First-principles data

CrB-type CaSi (Cmcm) by DFT (r2SCAN) -> a-axis resistivity at 300 K 41 micro-ohm cm, b-axis resistivity at 300 K 69 micro-ohm cm, c-axis resistivity at 300 K 24 micro-ohm cm; vs experiment: resistivity = 61.8 μΩ cm (CrB type, 300 K, four-point van der Pauw), resistivity = 282 μΩ cm (polycrystal, 273 K)
tetragonal Sr-Pb compound Sr2Pb3 (P4/mbm) by DFT (r2SCAN) -> a-axis resistivity at 300 K 59 micro-ohm cm, c-axis resistivity at 300 K 76 micro-ohm cm
Ca2Pt3Si (R-3m) by DFT (r2SCAN) -> a-axis resistivity at 300 K 29 micro-ohm cm, c-axis resistivity at 300 K 14 micro-ohm cm
hexagonal Ca-Zn compound CaZn5 (P6/mmm) by DFT (r2SCAN) -> a-axis resistivity at 300 K 14 micro-ohm cm, c-axis resistivity at 300 K 9.4 micro-ohm cm
CaCu5-type YFe5 (P6/mmm) by DFT (PBEsol) -> a-axis resistivity at 300 K 19 micro-ohm cm, c-axis resistivity at 300 K 14 micro-ohm cm
D019 MoRh3 by DFT (r2SCAN) -> a-axis resistivity at 300 K 20 micro-ohm cm, c-axis resistivity at 300 K 19 micro-ohm cm
WAl5 (P6322) by DFT (r2SCAN) -> a-axis resistivity at 300 K 9.7 micro-ohm cm, c-axis resistivity at 300 K 14 micro-ohm cm
MgPt5P (P4/mmm) by PBEsol + spin-orbit coupling -> a-axis resistivity at 300 K 19 micro-ohm cm, c-axis resistivity at 300 K 22 micro-ohm cm
Cu3Sn (P63/mmc) by DFT (r2SCAN) -> a-axis resistivity at 300 K 7.5 micro-ohm cm, c-axis resistivity at 300 K 6.4 micro-ohm cm; vs experiment: Cu3Sn (phase not stated): resistivity = 8.93 μΩ cm (298 K)
orthorhombic SmNiSi2 (samarium nickel silicide) (Cmcm) by DFT (r2SCAN) -> a-axis resistivity at 300 K 17 micro-ohm cm, b-axis resistivity at 300 K 31 micro-ohm cm, c-axis resistivity at 300 K 15 micro-ohm cm
tetragonal NaAlSi (sodium aluminum silicide) (P4/nmm) by DFT (r2SCAN) -> a-axis resistivity at 300 K 96 micro-ohm cm, c-axis resistivity at 300 K 3400 micro-ohm cm; vs experiment: resistivity = 1660 μΩ cm (tetragonal anti-PbFCl type, in the basal plane, 300 K, electrical transport), resistivity = 19700 μΩ cm (tetragonal anti-PbFCl type, along c, 300 K, electrical transport)
tetragonal Ba-Pt-Sn compound BaPtSn3 (I4mm) by DFT (r2SCAN) -> a-axis resistivity at 300 K 20 micro-ohm cm, c-axis resistivity at 300 K 27 micro-ohm cm